Simulation summary

With HISS+SOC, we obtain for Ba2Sb in #225 a bulk modulus K of 26 GPa.
With optPBE-vdW, we obtain for AsP3 in #164 a cell volume per atom of 23.8 Å³ per atom.
With MACE-MPA-0 (machine-learned potential), we obtain for MgLaGe2 in P4/mmm a lowest optical-branch frequency at the BZ center (negative for an imaginary mode) of 45.40 1/cm.
With DFT-PBEsol, we obtain for Nb3Fe in #12 a magnetic moment per atom of 0.06 μB/atom.
Calculations on Cs5AgI4 in #139 with DFT-r2SCAN yield a hole conductivity effective mass (directional harmonic mean) of 1.018 mₑ.
Calculations on ordered Ga0.5Al0.5P0.5Sb0.5 in #25 (+1% biaxial strain in the (010) plane) with DFT-PBEsol (remark: doubtful: the gap is so narrow that the bands may be crossed or inverted) yield a calculated band gap Eg of 0.11 eV.
With PET-OMat-S (machine-learned potential), we obtain for ZrCu2Ni2Ga in #44 (-0.5% biaxial strain in the (001) plane) a lowest optical-branch frequency at the BZ center (negative for an imaginary mode) of 52.47 1/cm.
Calculations on Na3AgI3Br in #221 with WC (remark: doubtful) yield a hole conductivity effective mass (directional harmonic mean) of 0.456 mₑ.
With DFT-r2SCAN, we obtain for WN2 in #181 an enthalpy of formation of -0.30 eV per atom.
With PET-MAD-S 1.6 (machine-learned potential), we obtain for RaMgPH in #156 a lowest optical-branch frequency at the BZ center (negative for an imaginary mode) of 102.5 1/cm.
When unstrained MgTe (F-43m) is measured, the band gap is 3.67 eV (2 K). Calculations on MgTe in #166 (+2% uniaxial strain along [11-20]) with rVV10 yield a calculated minimum vertical band gap of 1.712 eV.
With DFT-PBEsol, we obtain for ordered Ta0.75Nb0.25AsP in #1 an enthalpy of formation of -0.65 eV per atom.